Simulation summary

Compound	Symmetry	Method	Remark	Result	observed
BeTb6I12	R-3, #148	hybrid DFT (HSE06)	4f levels left out	calculated direct gap E_g^dir 0.95 eV	-
β-GaInO3	-	DFT (r2SCAN)	-	calculated direct gap E_g^dir 2.38 eV	band gap = 3.3 eV (β-Ga2O3 type, approximate)
In3Mg3As3Se2S	Pmm2, #25	hybrid DFT (HSE06)	-	calculated direct gap E_g^dir 1.19 eV; density ρ 4.28 g/cm³	-
NaCuO	Cmme	hybrid DFT (HSE06)	-	calculated direct gap E_g^dir 2.56 eV	-
(As2)(As4S4)	P-4m2	HSE06+D3	-	calculated direct gap E_g^dir 2.06 eV; density ρ 3.23 g/cm³; decomposition energy ΔE_d (compound minus competing phases) 288 meV atom⁻¹	-
Al2In4AgLi5Te12	I-4, #82	hybrid DFT (HSE06)	-	calculated direct gap E_g^dir 2.25 eV	-
Ta2CaO4	Pbcm, #57	hybrid DFT (HSE06)	-	calculated direct gap E_g^dir 2.63 eV	-
InNaS2	R-3m, #166	hybrid DFT (HSE06)	-	calculated direct gap E_g^dir 3.02 eV	-
GeAs (germanium monoarsenide)	Pbam, #55	hybrid DFT (HSE06)	-	calculated direct gap E_g^dir 1.80 eV; density ρ 4.54 g/cm³; decomposition energy ΔE_d (compound minus competing phases) -14 meV atom⁻¹	GeAs (monoclinic layered, C2/m): band gap = 0.8 eV (single crystal, 77 K, scanning tunnelling spectroscopy); GeAs (tetragonal high-pressure phase (distorted NaCl), quenched, I4mm): density = 6.1 g/cm³ (X-ray density)
wurtzite-derived magnesium germanium nitride	-	hybrid DFT (HSE06)	-	calculated direct gap E_g^dir 4.11 eV; calculated energy gap including spin-orbit interaction 4.11 eV	MgGeN2 (Pna21): band gap = 4.28 eV (film, optical transmittance)
SrMo5O8	P21/c	hybrid DFT (HSE06)	-	calculated direct gap E_g^dir 0.68 eV	-
GaBe2LiTe4	I-42m, #121	HSEsol	-	calculated direct gap E_g^dir 2.73 eV; density ρ 5.04 g/cm³; decomposition energy ΔE_d (compound minus competing phases) 34 meV atom⁻¹	-
alpha-PbO2-type tin(IV) oxide	-	hybrid DFT (HSE06)	-	calculated direct gap E_g^dir 3.22 eV; calculated energy gap including spin-orbit interaction 3.22 eV; density ρ 7.07 g/cm³; decomposition energy ΔE_d (compound minus competing phases) 19 meV atom⁻¹	SnO2 (Pbcn): band gap = 3.74 eV (film, optical transmission); SnO2 (tetragonal, P42/mnm): density = 6950 kg/m³ (293 K)
Pt2TiO6	P42/mnm	r2SCAN+U	-	calculated direct gap E_g^dir 1.01 eV	-
Si8BC8P	P3m1, #156	r2SCAN+rVV10	-	calculated direct gap E_g^dir 2.72 eV	-
BaCuO2(O2)	P-1	r2SCAN+U	-	calculated direct gap E_g^dir 1.14 eV; calculated energy gap including spin-orbit interaction 1.02 eV	-